* Cd2OSe [I-42d]: DFT (r2SCAN) formation energy -0.93 eV/atom
* NiAs-type vanadium monotelluride [P63/mmc]: DFT (r2SCAN) largest atomic moment 2.55 μB, magnetisation 0.00 T, lead of parallel spins over the best other order -149 meV per magnetic atom
* BeNi2Si [Fm-3m]: DFT (PBEsol) density 6.57 g/cm³, energy above competing phases -29 meV/atom, states at Fermi level 0.41 per eV per atom
* InK3Sb2 [Ibam], temperature: 300: hybrid DFT (HSE06) lattice thermal conductivity in its best direction at 300 K by the Boltzmann equation in HSE06 0.58 W/(m K), mean lattice thermal conductivity with one isotope of each element at 300 K by the Boltzmann equation in HSE06 0.51 W/(m K), share of the heat-carrying phonons' scattering that is by four-phonon collisions at 300 K by the Boltzmann equation in HSE06 20.5 %, free path beyond which half of the heat is carried at 300 K by the Boltzmann equation in HSE06 6.7 nm, lattice thermal conductivity along a at 300 K by the Boltzmann equation in HSE06 0.42 W/(m K), lattice thermal conductivity along b at 300 K by the Boltzmann equation in HSE06 0.58 W/(m K)
* Y3LaBaSi3O13 [P21]: hybrid DFT (HSE06) calculated band gap 6.38 eV
* Mo4BiLu7O24 [P1]: r2SCAN+U shear modulus 53 GPa, Young's modulus 139 GPa
* germanium telluride [P213]: hybrid DFT (HSE06) calculated band gap 0.53 eV; vs measured: GeTe (R3m): optical gap = 0.8 eV (crystalline, approximate absorption edge, probably Burstein-shifted above the true gap)
* Zn9CaSi2 [I41/amd], (312) surface: DFT (r2SCAN) surface energy 0.70 J/m2
* Sc6Si10O29 [P-1]: DFT (r2SCAN) shear modulus 69 GPa, Young's modulus 177 GPa
* Pt2LaO4 [P42/mmc]: DFT (r2SCAN) width of the clear window above the lowest plasmon 0.64 eV, width of the hyperbolic range of photon energy 1.27 eV, chroma C* 28, lightness L* 43, redness a* 24, yellowness b* -15
* NiCrSb2 [P-3m1], (10-12) surface: DFT (r2SCAN) work function 4.74 eV
* TaY2LiO6 [P21/c]: hybrid DFT (HSE06) net magnetic moment 0.00 μB/atom
* NiSc [Pm-3m]: DFT (r2SCAN) volume 15.6 Å³/atom; vs measured: volume = 15.94 Å³/atom (diffraction)
* FeMn3 [Pmmm]: r2SCAN+DMFT at 600 K with a fixed double counting, paramagnetic, with an assumed rate for phonons resistivity at 600 K by DMFT 99 μΩ cm, paramagnet's Seebeck coefficient at 600 K by DMFT 0.0 μV/K
* HfGeSe3 [R3m]: r2SCAN+D4 density 6.33 g/cm³, energy above competing phases 27 meV/atom, states at Fermi level 0.10 per eV per atom
* TiPb15O17 [Pmm2]: r2SCAN+rVV10 shear modulus 22 GPa, Young's modulus 55 GPa
* HfGeBr6 [R3], gap: HSE06, wavelength: 201, period: 104, width: 31, height: 156: Meep, on r2SCAN with the gap of HSE06 wire-grid extinction ratio at 201 nm 44.1 dB, wire-grid transmittance at 201 nm 28 %
* Ti4Al3Cs4BO16 [I-42m], (111) surface: DFT (r2SCAN) (remark: may be polar) surface energy 1.20 J/m2
* ordered Ba0.75Ca0.25CeAs2 [R-3m]: r2SCAN+rVV10 shear modulus 33 GPa, Young's modulus 84 GPa
* Nb4C3N [R-3m]: DFT (r2SCAN) bulk modulus 307 GPa
* CuBa2O3 [P42/mmc]: r2SCAN+U shear modulus 43 GPa, Young's modulus 111 GPa
* Co3Mn3Ge2Si [P-62m]: DFT (r2SCAN) net magnetic moment 1.55 μB/atom
* ScHgCsSe3 [Cmcm]: HSEsol volume 28.8 Å³/atom
* TlIn4 [I4/m]: r2SCAN+rVV10 volume 26.4 Å³/atom
* Al2Y4O [I4/mmm]: DFT (r2SCAN) bulk modulus 71 GPa
* BiAgO2 [Aem2], (110) surface: r2SCAN+rVV10 surface energy 0.86 J/m2
* Cd2In6Sn2AsP9 [P2]: r2SCAN+rVV10 volume 25.6 Å³/atom
* molybdenum diboride [R-3m]: DFT (r2SCAN) density 7.23 g/cm³, energy above competing phases 59 meV/atom, cohesive energy 6.39 eV/atom, states at Fermi level 0.27 per eV per atom; vs measured: MoB2 (AlB2 type, P6/mmm): density = 7.78 g/cm³ (X-ray density); MoB2 (phase not stated): cohesive energy = 446.1 kcal/mol (derived from formation enthalpy at 298 K)
* arsenic pentachloride [Pmmn]: rev-vdW-DF2 density 2.50 g/cm³, energy above competing phases 57 meV/atom
* Ir2Ru2YbSb12 [C2/m]: DFT (r2SCAN) net magnetic moment 0.00 μB/atom
* K2NiF5 [Pnma]: r2SCAN+U volume 14.1 Å³/atom
* magnesium orthosilicate [Cmc21]: DD-r2SCANH calculated band gap 8.78 eV; vs measured: Mg2SiO4 (Pnma): optical gap = 8.4 eV (optical absorption and reflectivity)